formula  symmetry  case  method  remark  result  expt.
greenockite (CdS)  -  +2.4% (0001) biaxial strain, out-of-plane dimension fixed  Stillinger-Weber (force field)  -  E_strain 13.16 meV/atom; average in-plane stress (tensile positive) 3.388 GPa  -
cubic Al₄SbAs₃  P4̄3m, No. 215  -  DFT-PBEsol  -  cell volume per atom 24.4 Å^3/atom  -
tetragonal SnGeN₂  I4̄2d, No. 122  -  DFT-PBE  doubtful: the gap is so narrow that the bands may be crossed or inverted  calculated direct band gap 0.647 eV  -
trigonal SnGe₇  P3m1, No. 156  -  PET-OMAD-S (machine-learned potential)  -  formation energy per atom 0.03 eV per atom  -
monoclinic PdCrOSe  Pm, No. 6  +3% [100] uniaxial strain  DFT-PBEsol  -  calculated VBM–CBM gap 0.00 eV  -
cubic HfPbO₃  Pm3̄m, No. 221  pressure: 3 GPa  DFT (LDA)  -  CBM effective mass 0.26 m₀  -
3C-SiC  F4̄3m, No. 216  pressure: 10 GPa  DFT-r2SCAN  -  cell volume per atom 9.9 Å^3/atom  SiC (F-43m) at ambient pressure: volume = 10.35 Å³/atom (diffraction)
AuGaSeTe  P3m1  -  PET-MAD-S 1.6 (machine-learned potential)  -  bulk modulus B 50 GPa  -
monoclinic Sn₂NiCu₅  Pm, No. 6  +0.8% [001] uniaxial strain  DFT-PBEsol  -  cell volume per atom 13.6 Å^3/atom  -
monoclinic In₅YN₆  P2/m, No. 10  -  DFT-PBEsol  -  crystal density 8.073 g/cm^3; mean nearest-neighbor separation 2.307 Å; a 5.714 Å; lattice parameter b 3.330 Å; c lattice constant 8.075 Å; conventional unit cell angle β 90.05 deg  -
rhombohedral Fe₃InO₆  R3, No. 146  -  DFT-HSE06  -  maximum local spin moment 4.175 μB  -
cubic ZrSrO₃  Pm3̄m, No. 221  -  revPBE  -  cell volume per atom 14.8 Å^3/atom  ZrSrO3 (Pnma): volume = 13.79 Å³/atom (diffraction)
TaNbN2  Amm2  Amm2 order with 58% unlike pairs  DFT-r2SCAN  -  near-Fermi-level density of states (DOS, window half-width ≈ 0.4 eV) 0.070 states/eV per atom  -
rhombohedral Ti₈C₅  R3̄m, No. 166  -2.25% (0001) biaxial strain, out-of-plane dimension fixed  DFT-PBE  -  mean nearest-neighbor separation 2.092 Å; smallest first-neighbour distance of titanium 2.084 Å; d_max from Ti to its first coordination shell 2.132 Å  -
trigonal ReMo₃S₄Se₄  P3m1, No. 156  (0001) in-plane biaxial strain of +2%  DFT (LDA)  doubtful  near-Fermi-level density of states (DOS, window half-width ≈ 0.4 eV) 0.295 states/eV per atom  -
monoclinic AlGa₂LuO₆  Cm, No. 8  -  DFT-PBE  -  calculated direct band gap 2.784 eV  -
Na2AgMnO3  P42/mnm  -  PBE+U  -  a 9.070 Å; c lattice constant 4.616 Å  -
hexagonal FeSe  P6₃/mmc, No. 194  lattice fixed to that of FeS  DFT-PBE  -  mean nearest-neighbor separation 2.308 Å; average Se-site bond length (6 nearest neighbors) 2.308 Å  -
tetrataenite (FeNi)  -  [001] axis strained by +3%, remaining dimensions unchanged  EAM (force field)  -  softest optical mode frequency at q = 0 (negative if unstable) 178.0 cm^-1  -
trigonal ReSnS₃Se  P3m1, No. 156  -  DFT (LDA)  doubtful: it includes the strain energy of another functional's geometry  formation energy per atom -0.22 eV per atom  -
In2GaAlSb4  R3m  -  MACE-MPA-0 (machine-learned potential)  -  bulk modulus B 44 GPa  -
orthorhombic NiPtSi₂  Pmn2₁, No. 31  -  WC  doubtful: it includes the strain energy of another functional's geometry  formation energy per atom -0.63 eV per atom  -
trigonal Ta₂NbO₆  P3̄m1, No. 164  +2.4% (0001) biaxial strain, out-of-plane dimension fixed  DFT-PBE  without LO-TO splitting  highest optical phonon frequency at Γ 550 cm^-1  -
hexagonal VCsBr₃  P6₃/mmc, No. 194  +4.5% (101̄0) biaxial strain, out-of-plane dimension fixed  RPBE  not the ground state  maximum local spin moment 2.513 μB  unstrained VCsBr3 (CsNiCl3 type, P63/mmc): ordered moment = 1.8 μB (for V, extrapolated to 0 K, neutron diffraction)